DFT results

Compound, Symmetry, Case, Functional, Remark, Result, experiment
GaAl7P8, Pm, "+2% uniaxial strain along [010], other dimensions held", DFT-LDA, -, CBM effective mass 0.30 m0, -
Mg4MnO5, R-3m, -, GGA-PBE, -, highest spin moment of any atom 4.434 μ_B, -
Tl12NFBr8, P4/m, -, SevenNet-l3i5 (machine-learned potential), -, mean atomic volume 35.1 Å³/atom, -
MgCd2SeTe2, P3m1, -2.4% uniaxial strain along [1-100], PET-OMat-S (machine-learned potential), -, mean atomic volume 32.9 Å³/atom, -
Sb2Se3, Pnma, +2.25% biaxial strain in the (100) plane, PBE+D3(BJ), -, reciprocal of the direction-averaged inverse hole effective mass 0.477 m0; E_strained − E_unstrained 6.332 meV per atom; avg. in-plane stress (+ = tension) 1.668 GPa, -
rock-salt ScC, Fm-3m, -, GGA-PBEsol, -, calculated band-gap energy 0.00 eV, "band gap 0 eV (a metal, no gap)"
TaSnSe4, -, "freestanding sheet, +2.4% biaxial strain in its plane", PET-OMat-S (machine-learned potential), -, E_strained − E_unstrained 8.583 meV per atom; average in-plane stress (tensile positive) 1.282 N/m, -
GaSe, -, "freestanding sheet, -1.2% biaxial strain in its plane", GGA-PBE, -, lowest zone-center optical phonon frequency (negative if imaginary) 53.75 cm-1, -
ZrSe3, -, "freestanding sheet, -0.8% biaxial strain in its plane", r2SCAN meta-GGA, -, E_vac − E_VBM 5.40 eV, -
Zr3SnO8, R-3, -, GGA-PBEsol, -, reciprocal of the direction-averaged inverse hole effective mass 3.096 m0, -
cubic KCaCl3, -, -, GGA-PBE, -, density 1.956 g cm⁻³; avg. NN distance rNN 2.924 angstrom; a 5.400 angstrom; mean distance d_avg of the 6 nearest atoms from the Ca site 2.700 angstrom, "KCaCl3 (chlorocalcite (orthorhombic), Pnma): density 2.16 g/cm³"
TiAgGa2, P4/mmm, -, PET-OMat-S (machine-learned potential), -, modulus of rigidity (Hill average) 49.10 GPa; Hill-averaged Young's modulus 127.1 GPa; single-crystal elastic constant C11 154.6 GPa; single-crystal elastic constant C12 76.19 GPa; single-crystal elastic constant C13 73.64 GPa; single-crystal elastic constant C33 169.4 GPa, -
LiAsCr4O8, I-4m2, +1% biaxial strain in the (001) plane, vdW-DF, -, highest spin moment of any atom 2.672 μ_B, -
VAsO5, P-1, +1% biaxial strain in the (001) plane, vdW-DF2, -, mean atomic volume 16.0 Å³/atom, "unstrained VAsO5 (P21/c): volume 11.92 Å³/atom (298 K, diffraction)"
LuTiO3Cl, C2/m, +1.6% biaxial strain in the (010) plane, GGA-PBE, -, mean atomic volume 15.0 Å³/atom, -
wurtzite MgO, P63mc, +3% biaxial strain in the (11-20) plane, vdW-DF, -, lowest zone-center optical phonon frequency (negative if imaginary) 182.6 cm-1, -
H2ZnSO5, P-1, -2.4% biaxial strain in the (100) plane, PBEsol+D3(BJ), -, E_strained − E_unstrained 5.598 meV per atom; avg. in-plane stress (+ = tension) -4.051 GPa, -
NbCrN2, P3m1, -, PET-OMat-S (machine-learned potential), -, mean atomic volume 12.0 Å³/atom, -
VMoAs2, P-6m2, -, GGA-PBE, -, density 7.732 g cm⁻³; avg. NN distance rNN 2.538 angstrom; a 3.257 angstrom; c-axis length 13.87 angstrom; mean distance d_avg of the 6 nearest atoms from the As site 2.558 angstrom, -
AgInCuSn, Pm, -1% uniaxial strain along [001], GGA-PBEsol, -, maximum first-shell bond length around silver 3.318 angstrom; ⟨ε⊥⟩ 0.356 %, -
Zr4AlN3, P63/mmc, -, GGA-PBEsol, -, heat of formation -1.61 eV/atom, -
MnCrB7C, Pm, -, GGA-PBEsol, -, mean atomic volume 7.1 Å³/atom, -
Li3Hg, Pm-3m, on the lattice of Ag3Hg, GGA-PBE, -, electronic density of states near the Fermi level (within about 0.2 eV) 0.374 states/eV per atom; average electron speed at the Fermi level 8.191 10⁵ m/s, -
Pt2Pd3Ge2V3, P3m1, -, r2SCAN meta-GGA, -, mean atomic volume 17.4 Å³/atom, -
As2S3, C2/m, -, PBEsol+D3, doubtful: it includes the strain energy of another functional's geometry, heat of formation -0.25 eV/atom, "As2S3 (P21/c): formation enthalpy -92 kJ/mol (with the value derived for the crystal, at 298 K, by fluorine combustion calorimetry)"
Mo2Co, Fm-3m, at 6 GPa, DFT-LDA, -, a 5.589 angstrom; density 9.543 g cm⁻³; avg. NN distance rNN 2.420 angstrom; minimum distance from Mo to its nearest neighbors 2.420 angstrom; maximum first-shell bond length around molybdenum 2.420 angstrom; change in cell volume -2.332 %, -
Ir2ZnB2, I4/mmm, -, PET-OMAD-S+D3(BJ) (machine-learned potential), without LO-TO splitting, highest phonon wavenumber at q = 0 (without LO–TO splitting) 717 cm-1, -
YSc2InN4, P4mm, -2.25% biaxial strain in the (001) plane, GGA-PBE, -, lowest zone-center optical phonon frequency (negative if imaginary) 104.9 cm-1, -
CsRb4Fe3O6, I-42d, -, r2SCAN meta-GGA, -, highest spin moment of any atom 3.850 μ_B, -
Na2Re2AsP, P4mm, -1.5% biaxial strain in the (001) plane, PET-OMat-S (machine-learned potential), -, E_strained − E_unstrained 3.606 meV per atom; avg. in-plane stress (+ = tension) -2.076 GPa, -
Fe6PtNi, P4/mmm, -, PET-OMat-S (machine-learned potential), doubtful: it relaxed to a cell whose proportions differ from the given one's by over 8%, heat of formation -0.02 eV/atom, -
Ca2MnOsO6, I4/m, -, PBE+U, -, "calculated Eg sampled on the k-grid (possibly larger than the full-zone gap, set to 0 when less than 0.1 eV) 0.00 eV", -